NiV2O6 in P-1, No. 2 / r2SCAN+U+rVV10 / volume: 10.7 Å³/atom [expt.: volume 10.88 Å³/atom (diffraction)]
Bi7Ru16NbO48 in P-31m, No. 162 / DFT-r2SCAN / volume: 12.4 Å³/atom
Heusler MgNi2Sb / DFT-PBEsol / volume: 14.1 Å³/atom [expt.: volume 13.84 Å³/atom (diffraction)]
CsSm2CuSe4 in Cmcm, No. 63 / DFT-r2SCAN / volume: 28.4 Å³/atom [expt.: volume 27.88 Å³/atom (diffraction)]
SrSi in Immm, No. 71 / r2SCAN+rVV10 / volume: 27.7 Å³/atom [expt.: SrSi (Cmcm): volume 27.64 Å³/atom (diffraction)]
In28Ga3O45(BO3) in P1, No. 1, treated as non-magnetic / DFT-r2SCAN / volume: 12.7 Å³/atom
Sc2(SeO3)3 in P63/m, No. 176 / DFT-r2SCAN / volume: 15.9 Å³/atom [expt.: volume 15.68 Å³/atom (diffraction)]
HfMoSb4 in Cm / r2SCAN+rVV10 / volume: 22.8 Å³/atom
AgCuHgGeTe4 in I-4, No. 82 / DFT-r2SCAN / volume: 30.4 Å³/atom
CaPtAl in Pnma, No. 62 / DFT-r2SCAN / volume: 19.9 Å³/atom [expt.: volume 19.82 Å³/atom (293 K, diffraction)]
Bi2Ta6O19 in P63/mcm, No. 193 / DFT-r2SCAN / volume: 12.8 Å³/atom
LaAuBi2 in P4/nmm / DFT-r2SCAN / volume: 28.2 Å³/atom
ordered Cd0.75Zn0.25Se in P-43m, No. 215 / DFT-r2SCAN / volume: 27.2 Å³/atom
Cu2InBSe4 in I-42m, No. 121 / DFT-r2SCAN / volume: 20.4 Å³/atom
hexagonal Ni2Si / DFT-r2SCAN / volume: 10.6 Å³/atom [expt.: volume 10.22 Å³/atom (diffraction)]
Fe3InGe2 in P6/mmm, No. 191 / DFT-r2SCAN / volume: 15.6 Å³/atom
La24BiTi7O48 in Cm, No. 8 / DFT-HSE06 / volume: 16.2 Å³/atom
TlSrPS4 in Pnma, No. 62 / DFT-r2SCAN / volume: 26.2 Å³/atom [expt.: volume 25.50 Å³/atom (293 K, diffraction)]
Rb3BP2 in C2/c / r2SCAN+rVV10 / volume: 31.8 Å³/atom [expt.: volume 32.33 Å³/atom (diffraction)]
KCd2Sb2 in I4/mmm, No. 139 / r2SCAN+rVV10 / volume: 29.9 Å³/atom
Hg8Zn7VO16 in C2/m / r2SCANh / volume: 13.3 Å³/atom
ScHfSi2 in Amm2, No. 38 / DFT-r2SCAN / volume: 17.4 Å³/atom
ThAl3 in P63/mmc / DFT-r2SCAN / volume: 21.2 Å³/atom
Ba5Rh14B10 in Fmmm / DFT-r2SCAN / volume: 14.4 Å³/atom
Cu11Ag9 in Cm, No. 8 / DFT-r2SCAN / volume: 14.1 Å³/atom
La5Sb4I in Immm, No. 71 / r2SCAN+rVV10 / volume: 34.6 Å³/atom
elpasolite Cs2NaLaBr6 in Fm-3m / r2SCAN+rVV10 / volume: 37.7 Å³/atom
Ta4FeCu in P4/mcc, No. 124 / DFT-r2SCAN / volume: 15.8 Å³/atom
GeSi2As3 in C2/m / DFT-r2SCAN / volume: 24.5 Å³/atom
BiInSe3 in R-3m, No. 166 / optB86b-vdW / volume: 27.3 Å³/atom
zinc-blende GaN in F-43m / DFT-HSE06 / volume: 11.4 Å³/atom [expt.: GaN (P63mc): volume 11.52 Å³/atom (diffraction)]
Sc2Hf3N4 in P-3m1 / DFT-r2SCAN / volume: 12.8 Å³/atom